Computed values

- KLi₂Sb (R3m): BLYP (remark: doubtful) mh* (harmonic average over directions) 0.436 m_0
- TiPt₂ (Immm): TM average volume per atom 15.1 Å³ per atom
- BaTiN₂ (P4/nmm): optPBE-vdW K0 105 GPa
- In2GaAsBi2 (Cm): DFT-PBEsol average DOS within approximately ±0.2 eV of the Fermi level 0.401 states/eV per atom, G_VRH 18.34 GPa, Hill Young's modulus EH 49.35 GPa, νH 0.345, vL (polycrystal) 3.012 km/s, aggregate shear-wave velocity VS 1.464 km/s
- In₂Mg (C2/m): SG4 average volume per atom 23.5 Å³ per atom
- Ni₈Sn (I4/mmm): DFT (LDA) average DOS within approximately ±0.2 eV of the Fermi level 1.546 states/eV per atom, spin polarisation in the vicinity of the Fermi level -36.04 %, maximum local spin moment 0.261 μB
- Y₂Ni₂Ga (Immm), -0.75% biaxial strain in the (001) plane: DFT (LDA) average DOS within approximately ±0.2 eV of the Fermi level 0.716 states/eV per atom, E_strain 1.140 meV/atom, average in-plane normal stress (+ tensile, − compressive) -1.217 GPa
- CsVF₃ (Pm3̄m): GAM elastic Debye temperature θD 347.1 K
- Ga₃AlN₄ (R3m): r²SCAN+D3(BJ) calculated energy band gap 2.68 eV; vs experimental value: Al0.25Ga0.75N (alloy, amorphous): optical gap 4.1 eV (film, from transmission cutoff near 300 nm, UV-visible transmission)
- Ag₂SnCdCl₆ (R3): MACE-MPA-0 (machine-learned potential) lowest zone-center optical phonon frequency (negative if imaginary) 31.54 cm^-1
- La₂InFeO₆ (R3̄), on the lattice of La2GaFeO6: r²SCAN+rVV10 maximum local spin moment 3.995 μB
- BaPbSe₂ (R3̄m): PET-OMat-S (machine-learned potential) (remark: without LO-TO splitting) ω_max(Γ) 137 cm^-1
- MgZn8 (I4/mmm): GAM average DOS within approximately ±0.2 eV of the Fermi level 0.337 states/eV per atom
- Cd4BeTe5 (R3m), +1% uniaxial strain along [0001]: HISS+SOC calculated minimum vertical band gap 1.685 eV
- ZrNiCuAl (F4̄3m): HISS average DOS within approximately ±0.2 eV of the Fermi level 0.262 states/eV per atom, mean Fermi velocity ⟨vF⟩ 5.652 10⁵ m/s
- SnPt₂S₆ (C2/m): DFT (r2SCAN) (remark: doubtful: it includes the strain energy of another functional's geometry) formation enthalpy -0.51 eV/atom
- Na3As-type Na₃P: DFT (LDA) average volume per atom 21.9 Å³ per atom; vs experimental value: volume 23.32 Å³/atom (165 K, diffraction)
- EuZn₂GaSi (I4mm): HISS calculated energy band gap 0.00 eV
- Ga₂AlPAs₂ (I4̄m2): DFT (r2SCAN) (remark: without LO-TO splitting) ω_max(Γ) 396 cm^-1
- In₂Al₃Sb₅ (I4̄m2), at 1 GPa: DFT (r2SCAN) average volume per atom 31.0 Å³ per atom
- PtGaAl₂ (Cmcm): SevenNet-l3i5 (machine-learned potential) (remark: without LO-TO splitting) ω_max(Γ) 329 cm^-1
- ScZn2NiB (P4/mmm): SevenNet-0 (machine-learned potential) average volume per atom 13.4 Å³ per atom
- HfSe₂ (R3̄m), at 1 GPa: revPBE0 calculated minimum vertical band gap 2.914 eV; vs experimental value: HfSe2 (1T, P-3m1) at ambient pressure: smallest direct gap 2.02 eV (reflectivity)
- Cd3Hg2SSe4 (R3m): DFT-PBEsol formation enthalpy -0.43 eV/atom
- Mo2O2I7Br (P1): r²SCAN+rVV10 νH 0.325
- LiCu2SbS4 (I-42m): HSEsol effective mass of electrons 0.26 m_0
- CsWBr6 (R-3m), +1.5% biaxial strain in the (0001) plane: mBEEF average DOS within approximately ±0.2 eV of the Fermi level 1.490 states/eV per atom, E_strain 0.762 meV/atom, average in-plane normal stress (+ tensile, − compressive) 0.292 GPa
- Zr₄BiAs₃Se₄ (Cm): DFT (r2SCAN) volumetric mass density 7.109 g cm⁻³, average nearest-neighbor distance ⟨dNN⟩ 2.686 Å, cell length a 6.550 Å, lattice constant b 12.95 Å, cell parameter along the c axis 6.552 Å, cell angle beta (conventional cell) 110.4 deg
- 3R delafossite YCuO₂, +3% shear strain between [11-20] and [1-100]: DFT-PBEsol E_strain 2.560 meV/atom, shear stress 1.810 GPa
- AuIrO₂ (P6₃/mmc): hybrid DFT (HSE06) volumetric mass density 13.40 g cm⁻³, average nearest-neighbor distance ⟨dNN⟩ 2.057 Å, cell length a 3.171 Å, average distance from the Ir site to its 6 nearest neighbors 2.057 Å
- WAlSe4 (C2/m): DFT (r2SCAN) calculated energy band gap 0.00 eV
- Cu₂CdSnSeSTe₂ (Cm): DFT (r2SCAN) cell length a 8.452 Å, lattice constant b 8.492 Å, cell parameter along the c axis 7.228 Å, volumetric mass density 5.697 g cm⁻³, average nearest-neighbor distance ⟨dNN⟩ 2.454 Å, cell angle beta (conventional cell) 125.5 deg